When NaCl (Fm-3m) is measured, the volume is 22.19 Å³/atom (diffraction). Calculations on rock salt NaCl (space group Fm-3m, cubic) with PET-OMAD-S (machine-learned potential) yield a mean atomic volume of 22.1 Å^3/atom.
Calculations on IrAuSn4 (space group P4/mmm) with rVV10 yield a mean atomic volume of 24.8 Å^3/atom.
Calculations on K2CdSiTe4 (space group I-42m, tetragonal) with DFT-PBEsol yield a mean atomic volume of 31.9 Å^3/atom.
With TASK, we obtain for RbMgN3O6 (space group R3) (on the lattice of CsMgN3O6) a computed bandgap of 3.50 eV.
With HISS, we obtain for Ga2Al2As3Sb (space group Cmm2, orthorhombic) a computed bandgap of 1.48 eV.
Calculations on VGaO3 (space group R-3) with CHGNet 0.3.0 (machine-learned potential) (remark: doubtful: the cell is unstable against strain in DFT) yield a c44 of 37.15 GPa, a Poisson's ratio (Hill) of 0.383, a longitudinal sound velocity vl (polycrystalline) of 6.336 km/s, a S-wave velocity of the polycrystalline material of 2.761 km/s and a θD from the mean sound velocity of 425.3 K.
Calculations on β-Nb2N with DFT-HSE06 yield a mean atomic volume of 13.2 Å^3/atom.
Calculations on VMoN2 (space group Pnnm, orthorhombic) with DFT-HSE06 yield a N(E) within ~0.2 eV of EF of 0.369 states/eV per atom.
With DFT-PBEsol, we obtain for Zn2Sn2AsBi3 (space group C2, monoclinic) a formation energy per atom of 0.06 eV atom⁻¹.
Calculations on WRu2Ag (space group Cmcm, orthorhombic) (keeping the WRu2Ir lattice) with optB88-vdW yield a N(E) within ~0.2 eV of EF of 0.939 states/eV per atom.
Calculations on ScAuS2 (space group R3m, rhombohedral) with rSCAN (remark: doubtful: it includes the strain energy of another functional's geometry) yield a total energy with respect to the R-3m structure of 123.8 meV per atom.
Calculations on Ga3AlPSb3 (space group Cm, monoclinic) with B1WC yield a computed minimum direct band gap of 0.808 eV.
Calculations on TaAlSeCl4 (space group C2, monoclinic) (keeping the TaGaSeCl4 lattice) with DFT-HSE06 yield a computed minimum direct band gap of 1.644 eV.
With revTPSS, we obtain for 2H-CuGaO2 (space group P6_3/mmc, hexagonal) (remark: doubtful: it includes the strain energy of another functional's geometry) a formation energy per atom of -1.30 eV atom⁻¹.
With DFT-r2SCAN, we obtain for InAl3N2As2 (space group P3m1, trigonal) ([1-100], [11-20] shear strain component = +2.4%) a N(E) within ~0.2 eV of EF of 0.052 states/eV per atom, an energy difference ΔE with respect to the unstrained lattice of 1.099 meV per atom and a stress in shear of 0.890 GPa.
Calculations on HfGeSi2O8 (space group Immm, orthorhombic) with PET-OMat-S (machine-learned potential) yield an average lattice thermal conductivity at room temperature of 6.863 W/m-K and an average κL at room temperature (isotopically pure) of 6.918 W/m-K.
Calculations on Pb2Zn5S5Te2 (space group R3m, rhombohedral) with PET-OMat-S (machine-learned potential) yield a formation energy per atom of -0.51 eV atom⁻¹.
Calculations on YNiIn2 (space group Cmcm) with DFT-HSE06 yield a computed bandgap of 0.00 eV.
Calculations on Ca2MgY (space group P4mm, tetragonal) with mBEEF yield a formation energy per atom of -0.01 eV atom⁻¹.
With MS2, we obtain for ordered GaSb0.75As0.25 (space group P3m1, trigonal) a mean atomic volume of 27.1 Å^3/atom.
Calculations on TiCo7 (space group Fm-3m, cubic) with r2SCAN+rVV10 (remark: doubtful) yield a net magnetization of 1.31 μB/atom.
With MACE-MPA-0 (machine-learned potential), we obtain for TiRhNiAl (space group F-43m, cubic) a min. optical phonon freq. at Γ (imag. as negative) of 139.8 cm-1.
Calculations on Ga2AlP2As (space group P-3m1, trigonal) with MACE-MPA-0 (machine-learned potential) yield a mean atomic volume of 17.3 Å^3/atom.
With vdW-DF2, we obtain for SrZrAu2 (space group P4/mmm, tetragonal) a N(E) within ~0.2 eV of EF of 1.121 states/eV per atom and a mean Fermi velocity ⟨vF⟩ of 2.797 10⁵ m/s.